Calculated properties

At the rev-vdW-DF2 level, TlCuHg2O4 (thallium copper mercury oxide) (space group I4/m) shows a net spin moment of 0.0 μB/atom. According to HSEsol, CaZnSe2 (calcium zinc selenide) (space group I-42d) has an average volume per atom of 25 Å³/atom. At the DFT (PBE) level, intermetallic ScZr (space group P-6m2) shows a theoretical density of 4.75 g cm⁻³, a decomposition energy ΔE_d (compound minus competing phases) of 26 meV atom⁻¹, a cohesive energy of 5.15 eV per atom and a DOS at E_F of 1.78 per eV per atom. At the hybrid DFT (HSE06) level, KSrBiF6 (space group P3) shows a calculated band gap of 7.0 eV. At the RPBE level, NaSbF6 (space group R-3) (compare: elements) shows an E_g (RPBE) of 4.87 eV. According to r²SCAN+rVV10, Cs2Ag3InSe4 (space group P42/nnm) has an average volume per atom of 28 Å³/atom. According to hybrid DFT (HSE06), RbAuSe2 (rubidium gold selenide) (space group C2/m) has a net spin moment of 0.0 μB/atom. At the hybrid DFT (HSE06) level, TlBiTe2 (space group R-3m) shows a calculated direct band gap of 0.76 eV. At the r²SCAN+rVV10 level, Sr3Sb2Te2S4 (space group R-3m) shows an enthalpy of formation of -1.4 eV per atom. According to hybrid DFT (HSE06), LiUSe2 (lithium uranium selenide) (space group R-3m) has a maximum magnetic moment on an individual atom of 2.70 μ_B, a μ_0M of 0.35 T and a magnetic energy difference ΔE = E_other − E_FM (lowest-energy other order) of -1 meV per magnetic atom. According to r²SCAN+D3, I (space group C2/m) has an average volume per atom of 42 Å³/atom. When I (Cmce) is measured, the volume is 41.15 Å³/atom (100 K, diffraction). At the DFT (r2SCAN) level, Sm3Pd3Sb4 (space group I-43d) shows an enthalpy of formation of -1.1 eV per atom. At the DFT (r2SCAN) level, TaNiIr2 (space group P4/mmm) shows a calculated band gap of 0.0 eV. At the DFT (r2SCAN) level, intermetallic MgCu2 (space group P6/mmm) shows an average volume per atom of 14 Å³/atom. Measurements on MgCu2 (Fd-3m) find a volume of 14.42 Å³/atom (diffraction). At the DFT (r2SCAN) level, Cs4MnS4 (space group P-1) shows an average volume per atom of 36 Å³/atom. At the DFT (r2SCAN) level, AgSbKr2Cl6 (space group Fm-3m) shows an enthalpy of formation of -0.6 eV per atom. According to r²SCAN linear response, Monte Carlo, Ba2CrOsO6 (space group Fm-3m) (transition: Curie) has a Curie temperature from linear-response exchange parameters of 566 K. At the the RPA on formation and cohesion (on PBEsol's orbitals) level, NiB (space group Cmcm) shows a RPA formation energy of -0.17 eV per atom. As measured, NiB (Cmcm) has a formation enthalpy of -46 kJ/mol (quoted from thermochemical reference data). According to DFT (r2SCAN), Na2PuF8 (sodium plutonium fluoride) (space group I4/mmm) has a theoretical density of 4.68 g cm⁻³, a decomposition energy ΔE_d (compound minus competing phases) of 47 meV atom⁻¹ and a cohesive energy of 4.11 eV per atom. At the DFT (r2SCAN) level, intermetallic FeCo3NiAl3 (space group R-3m) shows a theoretical density of 6.72 g cm⁻³, a decomposition energy ΔE_d (compound minus competing phases) of 23 meV atom⁻¹, a cohesive energy of 4.76 eV per atom and a DOS at E_F of 0.19 per eV per atom. According to hybrid DFT (HSE06), RbLaSe2 (space group R-3m) has a calculated band gap of 3.0 eV. At the DFT (r2SCAN) level, Li3As (lithium arsenide) (space group P6_3/mmc) shows an average volume per atom of 16 Å³/atom. Experiment gives it a volume of 16.27 Å³/atom (diffraction). At the r²SCAN+rVV10 level, InTaCl6 (indium tantalum chloride) (space group C2/c) shows a calculated direct band gap of 2.48 eV. At the DFT (r2SCAN) level, YFe4Rh2 (space group P42/mnm) shows an average volume per atom of 16 Å³/atom.